Calculated properties

Within rSCAN, SnRuPb2O6 (P4/mmm) is found to have a net spin moment of 0.20 μB/atom.
Within PET-OMat-S (machine-learned potential), tetragonal TaNbRu<sub>2</sub> (P4mm) ((110) plane strained biaxially by +4.5%) is found to have a strain energy of 46.78 meV atom⁻¹ and an average in-plane normal stress (+ tensile, − compressive) of 9.012 GPa.
Within MACE-MPA-0 (machine-learned potential), CoAgSn2 (P-3m1) (remark: without LO-TO splitting) is found to have a highest optical phonon frequency at Γ of 193 cm-1.
Within PBE, orthorhombic HfZr<sub>3</sub>O<sub>8</sub> (Amm2) (+2.25% axial strain in the [010] direction) is found to have a volume per atom of 11.6 Å³ per atom.
AuIn3 (C2/m) (-2.25% biaxial strain in the (001) plane) was studied in PET-MAD-S 1.6 (machine-learned potential) (remark: doubtful: it relaxed to a cell whose proportions differ from the given one's by over 8%), where its volume per atom equals 24.3 Å³ per atom.
Within PBEsol, rhombohedral PbGeSSe (R3m) is found to have a volume per atom of 23.6 Å³ per atom.
rhombohedral Li<sub>2</sub>TaSbO<sub>6</sub> (R3) was studied in vdW-DF-cx, where its c<sub>33</sub> equals 263.6 GPa, its c<sub>44</sub> equals 114.8 GPa, its Poisson's ratio (Voigt–Reuss–Hill average) equals 0.205, its v<sub>L</sub> (polycrystal) equals 6.412 km s⁻¹, its S-wave velocity of the polycrystalline material equals 3.905 km s⁻¹ and its θ<sub>D</sub> from elastic constants equals 582.5 K.
tetragonal SrCaBi (I4/mmm) was studied in SevenNet-0 (machine-learned potential), where its B<sub>0</sub> equals 24 GPa.
cubic CaCo<sub>2</sub>Se<sub>4</sub> (Fd-3m) was studied in r2SCAN, where its density equals 5.218 g/cm³, its mean nearest-neighbour distance equals 2.486 Å, its a-axis length equals 10.65 Å and its mean distance d<sub>avg</sub> of the 4 nearest atoms from the Se site equals 2.515 Å.
Y2MnAlO6 (R-3) (on the lattice of La2MnAlO6) was studied in PBE, where its mean nearest-neighbour distance equals 2.027 Å and its mean distance d<sub>avg</sub> of the 3 nearest atoms from the Y site equals 2.261 Å.
chalcopyrite CdSnAs<sub>2</sub> was studied in PET-OMAD-S (machine-learned potential), where its G<sub>H</sub> equals 24.58 GPa, its modulus of elasticity (Hill average) equals 64.02 GPa, its c<sub>11</sub> equals 75.81 GPa, its c<sub>12</sub> equals 43.71 GPa, its c<sub>13</sub> equals 43.31 GPa and its c<sub>33</sub> equals 73.42 GPa. In experiments on CdSnAs2 (I-42d), the Young's modulus is 75 GPa.
Within PBEsol, tetragonal NbWO<sub>5</sub> (I4mm) is found to have a volume per atom of 18.3 Å³ per atom.
tetragonal Zr<sub>2</sub>GeSiS<sub>2</sub> (P-4m2) ((001) plane strained biaxially by -1.6%) was studied in PBEsol, where its lowest zone-centre optic mode frequency (negative when imaginary) equals 133.2 cm-1.
Within r2SCAN, Mg2Si (Fm-3m) is found to have an enthalpy of formation of -0.21 eV atom⁻¹. Experimentally, it has a formation enthalpy of -63.59 kJ/mol (cubic).
A 2D sheet of Bi<sub>4</sub>SeTe<sub>5</sub> was studied in HSE06@PBE, where its EA equals 4.29 eV.
Within rev-vdW-DF2, HgBr (I4/mmm) is found to have a lowest zone-centre optic mode frequency (negative when imaginary) of 33.77 cm-1.
Within PBE, monoclinic Sc<sub>3</sub>AlN<sub>4</sub> (C2/m) is found to have an a-axis length of 10.33 Å, a length of lattice vector b of 3.120 Å, a c-axis length of 5.427 Å, a density of 4.195 g/cm³, a mean nearest-neighbour distance of 2.175 Å and a conventional-cell β of 99.53 °.
Within PBE+D3, In2AlN3 (I-4m2) is found to have a calculated band gap of 0.54 eV.
monoclinic TiGeSiO<sub>6</sub> (P2) (-1% axial strain in the [010] direction) was studied in r2SCAN, where its largest Si–ligand distance in the first coordination shell equals 1.619 Å and its average Poisson strain equals 0.435 %.
Within PBE, tetragonal CaZrO<sub>2</sub>Se (P4/mmm) is found to have an electron band mass of 0.45 m0.
Within PBE, trigonal Cd<sub>2</sub>STe (P3m1) (at 1.5 gigapascals) (remark: doubtful: the gap is so narrow that the bands may be crossed or inverted) is found to have a calculated lowest direct bandgap of 0.069 eV.
cubic LaZn (Pm-3m) was studied in LDA, where its density of states within about 0.2 eV of the Fermi energy equals 0.998 states/eV per atom, its average v<sub>F</sub> equals 4.289 10⁵ m/s, its Drude plasma energy ħω_p averaged over directions equals 5.058 eV and its ρ × λ (directional average) equals 10.76 10⁻¹⁶ Ω m².
tetragonal CaTiO<sub>3</sub> (P4mm) was studied in GW (G0W0 from LDA), where its calculated band gap equals 4.09 eV. Experimentally, CaTiO3 (Pnma) has a band gap of 3.3 eV (powder, diffuse reflectance).
Within PBEsol, orthorhombic Y<sub>2</sub>ZrO<sub>5</sub> (Pnma) (+1% axial strain in the [001] direction) is found to have a calculated band gap of 3.90 eV.